Computed values

VPt2Se6 [P-3m1, #164] by LDA -> heat of formation -0.44 eV atom⁻¹
SnGeO4 [Pmn2_1, #31] by PBE -> hole effective mass mh* harmonically averaged over directions 1.517 mₑ
double perovskite Ba2LiOsO6, +0.75% biaxial strain in the (111) plane by PBE -> V/N 13.9 A^3/atom [measured: unstrained Ba2LiOsO6 (Fm-3m): volume 13.31 Å³/atom (diffraction)]
WReS2Se2 [P-6m2] by r2SCAN+D3(BJ) -> N(E) within ~0.2 eV of EF 0.374 states/eV per atom
hexagonal close-packed Mg by r²SCAN -> calculated density 1.798 g cm⁻³, average nearest-neighbor distance 3.157 Å, lattice parameter a 3.175 Å, lattice parameter c 5.140 Å, mean bond length between the Mg site and its 12 nearest neighbours 3.166 Å [measured: density 1.74 g/cm³ (hex), a = 3.2, c = 5.2 Å (hcp, 298 K)]
CuPt-ordered Ga2AsSb [R3m, #160], -1% uniaxial strain along [0001] by PBE -> V/N 27.2 A^3/atom
fluorite-type NiSi2 by r²SCAN -> N(E) within ~0.2 eV of EF 0.271 states/eV per atom, avg. Fermi velocity vF 6.652 10⁵ m/s
Zr2NbCN2 [Cm, #8], Cm order with 67% unlike pairs by MACE-MPA-0 (machine-learned potential) -> heat of formation -0.92 eV atom⁻¹
B2 IrAl [Pm-3m, #221] by r2SCAN+SOC (remark: doubtful) -> N(E) within ~0.2 eV of EF 0.225 states/eV per atom
BaSrH4 [P4/mmm, #123] by PET-MAD-S 1.6 (machine-learned potential) -> V/N 18.6 A^3/atom
Pd5NiGe3 [Amm2, #38], +2.4% uniaxial strain along [010] by PBEsol -> N(E) within ~0.2 eV of EF 0.237 states/eV per atom, E_strained − E_unstrained 2.709 meV atom⁻¹, uniaxial stress (+ tensile, − compressive) 2.015 GPa
Hg2SSe [P3m1, #156] by HSE06+D3(BJ) (remark: doubtful: it includes the strain energy of another functional's geometry) -> energy relative to the ordered Pmc21 structure 4.709 meV atom⁻¹